* L10 CoNi (space group P4/mmm): r2SCAN maximum magnetic moment on an individual atom 2.00 μB, net magnetization 1.41 T, absolute value of the spin polarization at E$_F$ 57 %, energy by which FM order is favored over the best competing order 121 meV per magnetic atom; vs experiment: Co0.5Ni0.5 (alloy, fcc, Fm-3m): saturation moment per atom 1.173 μB (298 K); CoNi (alloy, Fm-3m): ordered moment 1.8 μB (for Co, neutron diffuse scattering)
* K2UO4 (space group I4/mmm): HSE06 theoretical minimum vertical gap between the valence and conduction bands 4.14 eV, mass density 5.08 g/cm3, decomposition energy (negative if stable) -61 meV per atom
* GaCrF$_6$ (space group R32, no. 155): r2SCAN+U ΔH$_f$ -3.0 eV/atom
* LiTiRhSi (space group F-43m): r2SCAN ΔH$_f$ -0.8 eV/atom
* Cu$_3$PdO$_3$ (space group C2/c, no. 15), temperature: 300: Boltzmann equation in r2SCAN+U (remark: without scattering by spins) average κ$_{lat}$ (r2SCAN+U, 300 K) 13.8 W m-1 K-1, lowest directional κ$_L$ at 300 K (r2SCAN+U, phonon BTE) 12.41 W m-1 K-1, lattice thermal conductivity anisotropy κ$_{max}$/κ$_{min}$ at 300 K (r2SCAN+U, BTE) 1.23
* AgIr2S4 (space group C2/m): HSE06 V/N 17 Å^3/atom
* scandium(III) sulfide (space group Cmc2$_1$, no. 36): HSEsol net magnetization 0.0 μ_B/atom
* HfCuSi (space group Pnma), (013) surface: r2SCAN surface formation energy 2.1 J m⁻²
* InGaVO$_4$ (space group Imma, no. 74): r2SCAN ΔH$_f$ -2.0 eV/atom
* Cs$_2$BiSb (space group P2$_1$/c, no. 14): r2SCAN+rVV10 V/N 47 Å^3/atom
* ζ-vanadium pentoxide: HSE06 theoretical minimum vertical gap between the valence and conduction bands 3.24 eV; vs experiment: V2O5 (Pmmn): smallest direct gap 2.3 eV (powder, diffuse reflectance)
* Mg$_3$InP$_3$ (space group R3m, no. 160): ensemble Monte Carlo (on r2SCAN's valleys corrected by HSE06) mean electron velocity over the first 50 nm of travel (E = 100 kV/cm) 2.43 10⁷ cm/s, electron drift velocity under an applied field of 100 kV/cm 1.06 10⁷ cm/s
* PbLa$_2$MnS$_5$ (space group I4/mcm, no. 140): r2SCAN net magnetization 0.0 μ_B/atom
* Zn4Ga5Al3O16 (space group Pmma): HSE06, with r2SCAN's spin-orbit correction theoretical band gap energy E$_g$ of the photodiode material 4.72 eV
* Fe$_7$Ni$_3$ (space group C2/m, no. 12): r2SCAN, for the best-conducting or the mean polarisation first plasmon energy E$_p$ (best-conducting or mean polarisation) 7.01 eV
* Zr2CoCuGe2 (space group I-42d): r2SCAN shear modulus G 81 GPa, Young's modulus 204 GPa
* lithium cyanamide (space group R$\bar{3}$, no. 148), (40$\bar{4}$1)-oriented surface: r2SCAN (remark: perhaps lowered by a distortion) surface formation energy 0.4 J m⁻²
* YBi$_6$Sb$_4$As$_3$ (space group R3, no. 146): r2SCAN+rVV10 compression modulus 44 GPa
* Na$_4$LiAgAl$_2$F$_{12}$ (space group R3, no. 146): r2SCAN shear modulus G 25 GPa, Young's modulus 65 GPa
* δ-dinickel silicide: G0W0 from r2SCAN inelastic lifetime τ of 2 eV electrons in the G0W0 approximation 7.5 fs, λ$_{IMFP}$ of electrons at an energy of 2 eV (G0W0) 3.8 nm, λ$_{IMFP}$ of electrons at an energy of 5 eV (G0W0) 1.6 nm, quasihole lifetime at 2 eV from one-shot GW 5.0 fs, hole IMFP at 2 eV (G0W0) 0.5 nm
* iron ditelluride (space group Pa$\bar{3}$, no. 205), (211)-oriented surface: r2SCAN+rVV10 surface formation energy 0.6 J m⁻²
* thallium metaborate (space group R$\bar{3}$, no. 148): a fit to the RPA's screening (on r2SCAN's bands) inverse screening length 1.26 Å⁻¹
* BiCrO3 (space group R3c): r2SCAN+U maximum magnetic moment on an individual atom 2.40 μB, net magnetization 0.00 T, energy by which FM order is favored over the best competing order -17 meV per magnetic atom; vs experiment: BiCrO3 (C2/c): saturation moment per atom 0.01 μB (in a saturating field, approximate weak net moment of antiferromagnet, below 120 K); BiCrO3 (C2/c): ordered moment 2.55 μB (for Cr, by neutron diffraction)
* Zn2GaAl3 (space group P63/mmc): optB86b-vdW mass density 4.82 g/cm3, decomposition energy (negative if stable) 20 meV per atom, total density of states (TDOS) at E$_F$ 0.32 per eV per atom